First-principles data

Within GGA-PBEsol, Zn$_{2}$SO (space group Cm, monoclinic) ([001], [100] shear strain component = +4.5%) is found to have a m$_{e}$* of 0.16 mₑ.

Within revPBE, a sheet of WMoS$_{4}$ is found to have an electron affinity of 4.11 eV.

Within rev-vdW-DF2, CdCl2-type NiCl2 (space group R-3m) is found to have a total magnetic moment per atom of 0.00 μ_B/atom.

MgCdZn$_{2}$Te$_{4}$ (space group Pm, monoclinic) was studied in PBE+SOC, where its average volume per atom equals 33.0 Å³/atom.

TaNbN$_{2}$ (space group Pmmn, orthorhombic) was studied in PET-MAD-S 1.6 (machine-learned potential) (remark: without LO-TO splitting), where its highest-frequency Γ mode without LO–TO splitting equals 558 1/cm.

Ga$_{3}$SeS$_{2}$ (space group C2/m, monoclinic) was studied in DFT-LDA, where its m$_{e}$* equals 0.14 mₑ.

Within SCAN, corundum-type In$_{2}$O$_{3}$ is found to have a calculated E$_{g}$ of 1.41 eV. In experiments on In2O3 (R-3c), the optical gap is 3.7 eV (corundum (α)).

Within r²SCAN+rVV10, CoVS$_{2}$Se$_{2}$ (space group P$\bar{6}$m2, hexagonal) is found to have a total magnetic moment per atom of 0.16 μ_B/atom.

BaCoPtGa2 (space group P21/c) was studied in GGA-PBE, where its a-axis lattice constant equals 8.181 Å, its lattice parameter b equals 6.613 Å, its unit-cell parameter c equals 8.074 Å and its ∠(a, c) of the conventional cell equals 93.20 degrees.

MgSnO$_{2}$ (space group R3m, rhombohedral) was studied in PET-OMat-S (machine-learned potential), where its average volume per atom equals 15.8 Å³/atom.

LiNb$_{2}$AgO$_{6}$ (space group R32, rhombohedral) was studied in GGA-PBE, where its hole eff. mass (directional harmonic avg.) equals 1.900 mₑ.

Within GFN1-xTB (tight binding), Co$_{3}$Ni$_{2}$Si$_{10}$ (space group C2/m, monoclinic) (uniaxially strained by -1% along [100]) is found to have an E$_{strain}$ of 0.531 meV atom⁻¹ and a uniaxial stress (+ tensile, − compressive) of -1.293 GPa.

Bi4Te2Se (space group R-3m) (+0.8% uniaxial strain along [1-100]) was studied in PBE+D3(BJ), where its average volume per atom equals 32.5 Å³/atom.

Within GGA-PBE, Al$_{4}$Sb$_{3}$As (space group P3m1, trigonal) (remark: doubtful: the gap is so narrow that the bands may be inverted) is found to have a hole eff. mass (directional harmonic avg.) of 0.184 mₑ.

Within Stillinger-Weber (force field), monoclinic Cd4SeSTe2 (space group Pm) ((001) biaxial strain, ε = -1.2%) is found to have an average volume per atom of 29.5 Å³/atom.

A sheet of AlIn$_{4}$GaTe$_{3}$Se$_{3}$ (isotropic in-plane strain of -1.5%) was studied in GGA-PBE, where its hole eff. mass (directional harmonic avg.) equals 3.002 mₑ, its E$_{strain}$ equals 3.511 meV atom⁻¹ and its mean in-plane stress (σ$_{xx}$ + σ$_{yy}$)/2 (negative in compression) equals -1.031 N/m.

Within PET-OMAD-S (machine-learned potential), Mo$_{4}$AlC$_{3}$ (space group P6$_{3}$/mmc, hexagonal) (uniaxially strained by +3% along [11$\bar{2}$0]) is found to have an average volume per atom of 11.8 Å³/atom.

Within r²SCAN, EuSnNAs (space group P3m1, trigonal) is found to have a mean Fermi velocity ⟨v$_{F}$⟩ of 2.683 10⁵ m/s and a largest atomic spin magnetic moment of 6.540 μB.

Within HSE06@PBE, KSrZrBiO$_{6}$ (space group F$\bar{4}$3m, cubic) is found to have a calculated E$_{g}$ of 2.89 eV.

Mg$_{8}$S$_{7}$Se (space group P3m1, trigonal) (+1% uniaxial deformation along [0001], cell otherwise fixed) was studied in GGA-PBE, where its calculated E$_{g}$ equals 2.54 eV.

Within GGA-PBE, KLaTe$_{2}$ (space group R$\bar{3}$m, rhombohedral) (uniaxially strained by +2% along [1$\bar{1}$00]) is found to have a unit-cell parameter c of 24.50 Å, a D$_{calc}$ of 4.492 g/cm3, an average nearest-neighbour interatomic distance of 3.339 Å, a shortest K–neighbor distance in the first coordination shell of 3.596 Å, a maximum first-shell bond length around potassium of 3.614 Å and an avg. transverse strain ε$_{T}$ of -0.560 %. Experimentally, unstrained KLaTe2 (R-3m) has a = 4.666, c = 24.411 Å (diffraction).

Within GGA-PBE, a sheet of BN (isotropic in-plane strain of -1.5%) is found to have an electron affinity of 1.14 eV.

ScBa2Cu3O7 (space group Pmmm) was studied in SevenNet-0 (machine-learned potential) (remark: without LO-TO splitting), where its highest-frequency Γ mode without LO–TO splitting equals 602 1/cm.

2H-CuGaO$_{2}$ (space group P6$_{3}$/mmc, hexagonal) ((0001) in-plane biaxial strain of +1.6%) was studied in GGA-PBE, where its average volume per atom equals 11.7 Å³/atom. Measurements on unstrained CuGaO2 (R-3m) find a volume of 11.32 Å³/atom (diffraction).

Si$_{5}$GeP$_{8}$ (space group Pm, monoclinic) was studied in PET-OMat-S (machine-learned potential), where its E$_{form}$ equals 0.02 eV/atom.

RuPt (space group P$\bar{6}$m2, hexagonal) (at p = 8 GPa) was studied in r²SCAN, where its a-axis lattice constant equals 2.735 Å, its unit-cell parameter c equals 4.359 Å, its D$_{calc}$ equals 17.41 g/cm3, its average nearest-neighbour interatomic distance equals 2.692 Å, its shortest Pt–neighbor distance in the first coordination shell equals 2.692 Å and its maximum first-shell bond length around platinum equals 2.735 Å.

Within PET-OMat-S+D3(BJ) (machine-learned potential), CdI2-type SnSe$_{2}$ (at p = 2 GPa) is found to have an average volume per atom of 24.0 Å³/atom. Experimentally, SnSe2 (P-3m1) at ambient pressure has a volume of 25.74 Å³/atom (diffraction).

RuNiTi$_{2}$ (space group P4/mmm, tetragonal) (with the lattice vectors of RuNiAl$_{2}$) was studied in GGA-PBE, where its average nearest-neighbour interatomic distance equals 2.550 Å and its average nearest-neighbor distance at the 14-coordinate Ti site equals 2.730 Å.

Within PBE+D4, Na$_{2}$CuF$_{4}$ (space group P2$_{1}$/c, monoclinic) is found to have a largest atomic spin magnetic moment of 0.760 μB.

Within SevenNet-0+D3(BJ) (machine-learned potential), SiO2 (space group P6222) is found to have an average volume per atom of 13.8 Å³/atom. When it is measured, the volume is 13.23 Å³/atom (diffraction).

Within SevenNet-0 (machine-learned potential), Cs$_{3}$CoF$_{6}$ (space group Fm$\bar{3}$m, cubic) (remark: not the ground state) is found to have an average volume per atom of 21.1 Å³/atom.

SnSi$_{2}$Ge$_{3}$ (space group I$\bar{4}$m2, tetragonal) was studied in HSE, where its calculated direct band gap equals 0.782 eV.